Calculated properties

Within r2SCAN, rhombohedral RbBrF₂ in R3̄m, rhombohedral is found to have a ΔH_f of -1.93 eV atom⁻¹.
tetragonal HfGeO₄ in P4̄m2, tetragonal was studied in SCAN (remark: doubtful: it includes the strain energy of another functional's geometry), where its ΔH_f equals -2.63 eV atom⁻¹.
monoclinic lutetium cobalt gallium oxide LuCoGaO₄ in Cm, monoclinic (at p = 6 GPa) was studied in r2SCAN, where its largest Co–ligand distance in the first coordination shell equals 2.294 Å and its relative volume variation equals -3.167 %.
ZrMoSe2Te2 in P-3m1 (on the lattice of HfZrSe2Te2) was studied in OFR2, where its near-Fermi-level density of states (DOS, window half-width ≈ 0.4 eV) equals 0.700 states/eV per atom.
Within PBEsol, Pb3Te2Br2 in C2/m (+0.75% biaxial strain in the (001) plane) is found to have an onset of the high-absorption region (α ≥ 10/μm) of 1.678 eV, a R at 589 nm of 48.28 %, a RI at 589 nm of 4.727, a k at 589 nm of 1.939, a RI at 193 nm of 1.153 and a k at 193 nm of 1.184.
orthorhombic Ge₂Si₂C in Imm2, orthorhombic was studied in GFN1-xTB (tight binding), where its theoretical bandgap equals 0.00 eV.
Within DD-r²SCANH, CaAu2SiS4 in I222 is found to have a theoretical E_g^dir of 3.450 eV.
YbPt in Pm-3m was studied in rVV10, where its near-Fermi-level density of states (DOS, window half-width ≈ 0.2 eV) equals 10.48 states/eV per atom and its Fermi-surface average of v_F equals 0.336 10⁵ m/s.
monoclinic Ta-Cr compound Ta₅Cr₂ in C2/m, monoclinic was studied in MACE-MPA-0 (machine-learned potential), where its ΔH_f equals 0.00 eV atom⁻¹.
Within rSCAN, cubic K₂TeBr₆ in Fm3̄m, cubic (uniaxial strain ∥ [001]: -1%) is found to have a theoretical bandgap of 2.17 eV. In experiments on unstrained K2TeBr6 (P21/c), the optical gap is 2.17 eV (optical).
Within r2SCAN, monoclinic La₈Pd₂Se₂S₃O in C2/m, monoclinic (at p = 4.5 GPa) is found to have a volume of 24.6 Å³ per atom.
monoclinic Ca-Zn-In compound Ca₂ZnIn₂ in C2/m, monoclinic was studied in SevenNet-l3i5 (machine-learned potential), where its ΔH_f equals -0.42 eV atom⁻¹.